C22H30O6S2 (P-1) was studied in r2SCAN+rVV10, where its computed band gap Eg equals 2.00 eV.

C16H14N2O (P-1) was studied in HSE06, where its computed band gap Eg equals 3.94 eV.

Within GW (G₀W₀@r2SCAN), Al6Ge5 (R-3c) is found to have a computed band gap Eg of 0.86 eV.

ordered La2Sn0.5Ge0.5 (P21/m) was studied in r²SCAN, where its computed band gap Eg equals 0.00 eV.

ZnCd2AsI3 (Pm) was studied in HSE06, where its computed band gap Eg equals 1.86 eV.

Within HSE06, Co3Nb(PO4)4 (Pm) is found to have a computed band gap Eg of 1.82 eV.

Within r2SCAN+rVV10, Nb3PoAt7 (P3m1) is found to have a computed band gap Eg of 0.39 eV.

Within r2SCAN+rVV10, Pd2AgTe4 (P2/m) is found to have a computed band gap Eg of 0.00 eV.

TaS2Br2 (P-1) was studied in HSE06, where its computed band gap Eg equals 2.40 eV.

Within r²SCAN, Sm3NS3 (Pnma) (remark: 4f levels left out) is found to have a computed band gap Eg of 1.59 eV.

BiPd3Se (Imma) was studied in r²SCAN, where its computed band gap Eg equals 0.00 eV.

Within r²SCAN, Zn6AuMn (P4/mmm) is found to have a computed band gap Eg of 0.00 eV.

Within GW (G₀W₀@r2SCAN), GaInSeS2 (Cmc21) is found to have a computed band gap Eg of 2.65 eV.

Within HSE06, ZnC8O4F4·4H2O (P-1) is found to have a computed band gap Eg of 4.45 eV.

Within r²SCAN, LiCuMgS2 (Pccm) is found to have a computed band gap Eg of 2.36 eV.

Within HSE06, BiYO3 (C2/m) is found to have a computed band gap Eg of 3.31 eV. When BiYO3 (defective fluorite-type cubic, Fm-3m) is measured, the smallest direct gap is 3.6 eV (film, spectroscopic ellipsometry and optical transmission).

PdIr4B4 (P-1) was studied in r²SCAN, where its computed band gap Eg equals 0.00 eV.

AuRb3Br6 (Immm) was studied in HSE06, where its computed band gap Eg equals 1.57 eV.

Gd2CaPo4 (P2/m) was studied in HSE06, where its computed band gap Eg equals 0.95 eV.

RhMnLi2O6 (C2) was studied in HSE06, where its computed band gap Eg equals 1.35 eV.

barium cuprate (R-3m) was studied in HSE06, where its computed band gap Eg equals 1.60 eV.

Within HSE06, (NH4)2SiF6 (P63mc) is found to have a computed band gap Eg of 9.42 eV.

NiNbB (C2/m) was studied in r²SCAN, where its computed band gap Eg equals 0.00 eV.

Within r²SCAN, Y3Mg2Au4 (Amm2) is found to have a computed band gap Eg of 0.00 eV.